First-principles data

Calculations on Ca3La4O9 [R32] with DFT-PBEsol yield a cell volume per atom of 17.2 Å³ per atom. Calculations on Sn$_3$Pt$_2$S$_8$Se$_2$ [#156] (uniaxial strain ∥ [11$\bar{2}$0]: -1.5%) with HSE06+D3(BJ) yield a cell volume per atom of 20.4 Å³ per atom. With SG4, we obtain for TaNbWAg$_3$ intermetallic [#6] a cell volume per atom of 16.5 Å³ per atom. Calculations on the magnesium mercury zinc telluride MgHg$_2$Zn$_3$Te$_6$ [#156] with optB88-vdW yield a cell volume per atom of 32.4 Å³ per atom. With vdW-DF2, we obtain for 4H-ZnS [P63mc] a cell volume per atom of 21.6 Å³ per atom. Experimentally, ZnS (P63mc) has a volume of 19.81 Å³/atom (4-layer polytype, diffraction). With r2SCAN+D3(BJ), we obtain for Te$_2$AsPI$_2$ [#6] a cell volume per atom of 30.9 Å³ per atom. With PET-OMat-S (machine-learned potential), we obtain for the lanthanum copper nickel germanide LaCuNiGe$_2$ [#119] a cell volume per atom of 17.9 Å³ per atom. With DFT-PBEsol, we obtain for SrSbPO$_6$ [#149] a cell volume per atom of 12.7 Å³ per atom.